Computed values

formula	space group	measured	functional	volume [Å³ per atom]
BaPtH3	I4/mcm	-	DFT (PBEsol)	12.8
ZrCuSi	I4/mmm	-	DFT (r2SCAN)	15.6
Mn3GeC	Pm-3m	Mn3GeC (I4/mcm): volume 11.68 Å³/atom (diffraction)	DFT (r2SCAN)	12.8
TiAuCd3	P4/nmm	-	r2SCAN+rVV10	19.3